First-principles data

In experiments on Ge (Fd-3m) at ambient pressure, the volume is 22.64 Å³/atom (298 K, diffraction). diamond-cubic germanium (pressurized to 3 GPa) was studied in GFN1-xTB (tight binding), where its cell volume per atom equals 23.5 Å^3/atom.
Experiment gives unstrained ZrO2 (tetragonal, P42/nmc) a = 3.64, c = 5.27 Å (high-temperature form) and a density of 6.05 g/cm³ (ceramic, Y2O3-stabilised (Y-TZP)). Within DFT (PBE), t-zirconia (-3% (100) biaxial strain) is found to have a unit-cell parameter c of 5.122 angstrom, a ρ of 6.127 g/cm^3, an average nearest-neighbor distance ⟨dNN⟩ of 2.080 angstrom, a shortest center-to-vertex distance in the O coordination polyhedron of 2.063 angstrom, a first-shell O bond distance (max.) of 2.115 angstrom and a lattice strain Δd/d0 of the (100) planes of 2.428 %.
Within DFT (PBE), BiPb2TaO6 in Amm2, No. 38 is found to have a hole conductivity effective mass (directional harmonic mean) of 0.687 m0.
Within PET-MAD-S 1.6 (machine-learned potential), SrAl4 in I4/mmm (-3% uniaxial strain along [001]) is found to have a strain energy of 5.509 meV atom⁻¹ and a uniaxial tensile stress (negative in compression) of -2.628 GPa.
alpha-germanium nitride (-1.6% (0001) biaxial strain) was studied in DFT (PBEsol), where its strain energy equals 6.994 meV atom⁻¹ and its mean biaxial stress (tension positive) equals -5.660 GPa.
SnSi5C6 in P3m1 (+0.8% uniaxial strain along [0001]) was studied in PBE0@PBE, where its calculated Eg equals 2.26 eV.
Within PBE+U, LiScMn2O4 in P4/nmm, No. 129 is found to have a cell parameter a of 7.701 angstrom and a unit-cell parameter c of 3.278 angstrom.
Al2SbAs in F-43m was studied in PET-OMAD-S+D3(BJ) (machine-learned potential), where its compression modulus equals 60 GPa.
Within PET-MAD-S 1.6 (machine-learned potential), Li2ZrWO6 in R3 is found to have a compression modulus of 118 GPa.
Zn2Ga3AlO8 in R-3m, No. 166 (+0.75% (0001) biaxial strain) was studied in DFT (PBEsol), where its strain energy equals 1.250 meV atom⁻¹ and its mean biaxial stress (tension positive) equals 2.880 GPa.
Measurements on NbP (I41md) find a bulk modulus of 207 GPa (synchrotron XRD in a diamond anvil cell). Within DFT (PBE), niobium phosphide (NbP) in Fm-3m, No. 225 is found to have a compression modulus of 171 GPa.
Within PBE+D3, LaBiAl2O6 in P4_2/mcm, No. 132 (remark: doubtful: it includes the strain energy of another functional's geometry) is found to have an enthalpy of formation of -2.80 eV/atom.
Within DFT (PBEsol), cubic indium nitride (+2% uniaxial deformation along [111]) is found to have a lowest zone-center optical phonon frequency (negative if imaginary) of 440.9 cm-1.
Measurements on Cs3Sb (Fm-3m) find a band gap of 1.6 eV (DO3). Within HSE06@PBE, cubic cesium antimonide in Fm-3m, No. 225 is found to have a calculated Eg of 1.54 eV.
Within r2SCAN meta-GGA, Mg2CdZnO4 in Pm, No. 6 (shear strain of +2.25% between the [001] and [010] directions) is found to have a strain energy of 0.629 meV atom⁻¹ and a shear stress τ of 0.710 GPa.
PbSiCSn in R3m, No. 160 (shear strain of +2.25% between the [1-100] and [0001] directions) was studied in rVV10, where its calculated Eg equals 0.00 eV.
Experiment gives NiMn (Pm-3m) a volume of 13.23 Å³/atom (diffraction). B2 NiMn in Pm-3m, No. 221 was studied in DFT (PBEsol), where its cell volume per atom equals 11.9 Å^3/atom.
CaBaZr2O6 in P4/mmm, No. 123 (at the lattice parameters of CaPbZr2O6) was studied in HSE06@PBE, where its calculated Eg equals 5.11 eV.
A nanosheet of BiSbS3 was studied in DFT (PBE), where its electron affinity χ equals 5.28 eV.
Within r2SCAN+D3(BJ), NbMoReWS8 in Pmm2, No. 25 is found to have a cell parameter a of 3.237 angstrom, a b-axis length of 11.97 angstrom, a unit-cell parameter c of 5.548 angstrom, a ρ of 6.300 g/cm^3 and an average nearest-neighbor distance ⟨dNN⟩ of 2.402 angstrom.
Within PET-OMAD-S (machine-learned potential), In2NP in P-4m2, No. 115 is found to have a compression modulus of 91 GPa.
Within DFT (PBEsol), Ba4Zr3SnO12 in P4/mmm (+2% biaxial strain in the (001) plane) is found to have a cell volume per atom of 14.9 Å^3/atom.
Within DFT (PBE), lithium scandium tetrafluoride (LiScF4) in R-3m, No. 166 (pressurized to 6 GPa) is found to have a volumetric strain of -7.884 %.
Within revTPSS, a sheet of CdCl2 (+3% uniaxial strain in its plane, at right angles to a shortest lattice vector) is found to have a strain energy of 2.491 meV atom⁻¹ and a uniaxial stress (tension positive) of 0.703 N/m.
Within BLYP, RuNbO4 in Cmmm, No. 65 (pressurized to 5 GPa) (remark: doubtful) is found to have a maximum local spin moment of 0.264 Bohr magnetons.
cementite (iron carbide) in Pnma, No. 62 was studied in DFT (PBEsol), where its electronic DOS in a window of about ±0.4 eV centered on the Fermi energy equals 0.985 states/eV per atom, its spin polarisation in the vicinity of the Fermi level equals -3.12 % and its maximum local spin moment equals 1.824 Bohr magnetons.
Zr2NSe in R-3m, No. 166 was studied in SevenNet-0 (machine-learned potential) (remark: without LO-TO splitting), where its highest phonon wavenumber at q = 0 (without LO–TO splitting) equals 363 cm-1.
HgZnGaBi2 in P2/m, No. 10 was studied in DFT (PBE), where its electronic DOS in a window of about ±0.2 eV centered on the Fermi energy equals 0.443 states/eV per atom.
MgCd3O4 in P3m1, No. 156 was studied in DFT-LDA, where its cell volume per atom equals 14.7 Å^3/atom.
Al4NP2As in R3m, No. 160 was studied in DFT (PBE), where its cell volume per atom equals 18.7 Å^3/atom.
Within DFT (PBEsol), Cu6Ir3Pt in P-6m2, No. 187 (+2.4% (0001) biaxial strain) is found to have a cell parameter a of 2.711 angstrom, a unit-cell parameter c of 20.77 angstrom, a ρ of 14.48 g/cm^3, an average nearest-neighbor distance ⟨dNN⟩ of 2.561 angstrom, a shortest center-to-vertex distance in the Cu coordination polyhedron of 2.507 angstrom and a first-shell Cu bond distance (max.) of 2.711 angstrom.
Within DFT (PBEsol), Mo3CrN4 in P-3m1, No. 164 (ordered P3m1 structure with 12% unlike-atom pairs) is found to have a cell parameter a of 2.800 angstrom, a unit-cell parameter c of 10.99 angstrom, a ρ of 8.810 g/cm^3 and an average nearest-neighbor distance ⟨dNN⟩ of 2.106 angstrom.